First-principles data

DFT (LDA) gives Ag2Ga2S3Se [C2] a formation energy of -0.54 eV per atom.
DFT-r2SCAN gives In3AuO6 [P-1] a formation energy of -1.40 eV per atom.
DFT-PBEsol predicts that Pt2Al3 [I4/mmm] has a formation energy of -0.83 eV per atom. Experimentally, Pt2Al3 (P-3m1) has a formation enthalpy of -475 kJ/mol (quoted from the de Boer and Pretorius compilations).
DFT (LDA) gives Au2AgPd2Sn [P-4m2] (remark: doubtful: it includes the strain energy of another functional's geometry) a formation energy of 0.15 eV per atom.
DFT-r2SCAN predicts that CsHf2N3 [P-3m1] has a formation energy of -1.55 eV per atom.
DFT-HSE06 predicts that AgNiSb2 [P-3m1] (remark: doubtful: it includes the strain energy of another functional's geometry) has a formation energy of -0.16 eV per atom.
DFT-PBEsol gives Ta4Cu3AgAl4 [P2/m] a formation energy of -0.21 eV per atom.
DFT-PBEsol gives Li2CdSnSeSTe2 [Cm] a formation energy of -0.65 eV per atom.
DFT-r2SCAN gives CdZnGe2Sb4 [I-4] a formation energy of -0.03 eV per atom.
DFT-HSE06 gives In5Ga3Sb8 [I-4m2] a formation energy of -0.22 eV per atom.
DFT-r2SCAN predicts that Ta2NbC2Si [I4mm] has a formation energy of -0.40 eV per atom.
MACE-MPA-0 (machine-learned potential) predicts that VCr2 [I4/mmm] has a formation energy of -0.07 eV per atom.
DFT (LDA) predicts that PdNiIn2 [Fm-3m] has a formation energy of -0.32 eV per atom.
DFT-PBEsol predicts that W2InSi3 [P4mm] has a formation energy of -0.13 eV per atom.
MACE-MPA-0 (machine-learned potential) predicts that GaGeSb [R-3m] has a formation energy of -0.03 eV per atom.
PET-OMAD-S (machine-learned potential) gives Au2In3Ag [R3m] a formation energy of -0.16 eV per atom.
DFT-HSE06 predicts that LaYO2 [R-3m] has a formation energy of -3.02 eV per atom.
DFT-PBEsol predicts that CaAg2Se2 [P-3m1] has a formation energy of -0.83 eV per atom.
r²SCAN+SOC predicts that Sn3Pb2Si3 [Amm2] has a formation energy of 0.25 eV per atom.
DFT-r2SCAN gives Ca2Zn3Se4Te [Imm2] a formation energy of -1.18 eV per atom.
WC gives BaPd2Al [Pmmn] (remark: doubtful: it includes the strain energy of another functional's geometry) a formation energy of -0.75 eV per atom.
PET-OMat-S (machine-learned potential) predicts that RbBaAgVSe4 [I-4] has a formation energy of -0.96 eV per atom.
DFT-PBEsol predicts that Co2NiGe2 [R3m] has a formation energy of -0.15 eV per atom.
DFT-HSE06 gives CaMgGe2Al [I-4m2] (remark: doubtful: it includes the strain energy of another functional's geometry) a formation energy of -0.36 eV per atom.